crystal, space group, system, method, remark, result, expt.
triclinic Ag2 Se1 Si1 Sr1 Te3, P1, -, TASK, -, directionally averaged hole effective mass (harmonic mean) 0.307 m0, -
B7As3Sb4, R3, -, r2SCAN meta-GGA, -, directionally averaged hole effective mass (harmonic mean) 0.214 m0, -
hexagonal diamond (carbon), -, -, DFT (PBEsol), -, directionally averaged hole effective mass (harmonic mean) 0.453 m0; Voigt–Reuss–Hill shear modulus 532.8 GPa; E_VRH 1147 GPa; second-order elastic constant C11 1217 GPa; second-order elastic constant C12 107.9 GPa, "C (diamond, Fd-3m): hole mass = 1.1 m_e (single crystal, 1e+16 carriers per cm³, 300 K, type IIb, p-type, optical), shear modulus = 535.7 GPa, Young's modulus = 1000 GPa (298 K)"
tetragonal ordered Mg0.6Hg0.4Se, I-4m2, +0.75% (001) biaxial strain, DFT (PBEsol), -, directionally averaged hole effective mass (harmonic mean) 0.273 m0; E_strained − E_unstrained 0.351 meV atom⁻¹; mean in-plane stress (negative in compression) 0.280 GPa, -
triclinic C23H11F5Te2S2, P-1, -, r2SCAN+D3(BJ), doubtful, directionally averaged hole effective mass (harmonic mean) 3.370 m0, -
tetragonal zirconium germanate, I41/a, sheared by +2.25% between the [100] and [001] axes, DFT (PBEsol), doubtful, directionally averaged hole effective mass (harmonic mean) 1.429 m0, -
triclinic C4H20Al4Cl2P2O6, P-1, -, rVV10, doubtful: the cell isn't fully relaxed, directionally averaged hole effective mass (harmonic mean) 2.901 m0; Voigt–Reuss–Hill shear modulus 7.18 GPa; E_VRH 18.99 GPa; ν_VRH 0.322, -
monoclinic C7H3F2N, P21/m, under an applied pressure of 6 GPa, optB88-vdW, -, directionally averaged hole effective mass (harmonic mean) 2.198 m0, -
In2AlN3, P3m1, -, DFT-LDA, -, directionally averaged hole effective mass (harmonic mean) 0.270 m0, -
Bi2O2Se, I4/mmm, +2.25% shear strain between [001] and [100], LDA (VWN), doubtful, directionally averaged hole effective mass (harmonic mean) 0.469 m0, "unstrained Bi2O2Se (I4/mmm): hole mass = 2.41 m_e (single crystal, longitudinal, ARPES)"
monoclinic Ag1 Cu1 S3 Sc2 Te1, Cm, fixed CuAgAl2S3Te cell, rMS-RPBEl, doubtful, directionally averaged hole effective mass (harmonic mean) 0.915 m0, -
monoclinic Mg1 O3 Sn2, C2/m, -3% (001) biaxial strain, r2SCAN+D3(BJ), -, directionally averaged hole effective mass (harmonic mean) 0.823 m0; E_strained − E_unstrained 17.59 meV atom⁻¹; mean in-plane stress (negative in compression) -5.792 GPa, -